Calculations on a (0001) slab of α-Ga<sub>2</sub>O<sub>3</sub> (#167) (4.5 Å thick layer) with DFT (PBEsol) yield a mean distance to the nearest neighbour of 1.824 Å, a distance between the film's outermost nuclei of 2.787 Å and a shortest distance between two atoms of 1.786 Å.

With DFT (PBEsol), we obtain for trigonal Hf<sub>2</sub>TiSe<sub>4</sub>Te<sub>2</sub> (#156) (remark: doubtful: it includes the strain energy of another functional's geometry) a formation energy of -1.1 eV/atom.

Calculations on a (110) slab of beta-Zn<sub>2</sub>V<sub>2</sub>O<sub>7</sub> (#12) (5.0 Å thick layer) with PW91 yield an ionization potential of 7.4 eV.

Calculations on an atomically thin sheet of In<sub>3</sub>Se<sub>2</sub>S with r²SCAN+D4 (remark: doubtful) yield an ionization potential of 6.3 eV.

Calculations on cubic Ti<sub>8</sub>Mn<sub>4</sub>BeOs<sub>3</sub> intermetallic (#221) with DFT (PBEsol) (remark: doubtful: it includes the strain energy of another functional's geometry) yield an energy of mixing from Ti2MnOs and Ti2MnBe in the Fm-3m structure of 20.33 meV/atom.

Calculations on CaMgC4 (Cm) with PBEsol+D3 yield an electron effective mass of 0.50 m_e.

Calculations on a film with its surfaces parallel to the (001) planes of cadmium oxide CdO (≈7 Å thick, Cd → Cu substitution at the outermost Cd sites) with DFT (PBE) yield a magnetic moment of 0.2 μB/atom.

With DFT-LDA, we obtain for cubic Nb<sub>3</sub>Au intermetallic (#223) a volume of 17 Å³/atom. Experiment gives Nb3Au (Pm-3n) a volume of 17.73 Å³/atom (diffraction).

Calculations on trigonal CuAlNCl (#156) with DFT (PBE) yield a lattice constant a of 3.240 Å and a lattice constant c of 6.255 Å.

With DFT (PBE), we obtain for a (001) slab of cubic nickel hydride NiH (#225) (11.0 Å thick layer) (remark: doubtful: it includes the strain energy of another functional's geometry) a surface energy of 1.4 J/m2.

Calculations on orthorhombic Pb<sub>2</sub>SSe (#31) with MACE-MPA-0 (machine-learned potential) (remark: without LO-TO splitting) yield a highest zone-center phonon of 203 cm-1.

Calculations on orthorhombic magnesium tin oxide MgSn<sub>5</sub>O<sub>6</sub> (#25) with r2SCAN meta-GGA (remark: doubtful: it includes the strain energy of another functional's geometry) yield a formation energy of -1.5 eV/atom.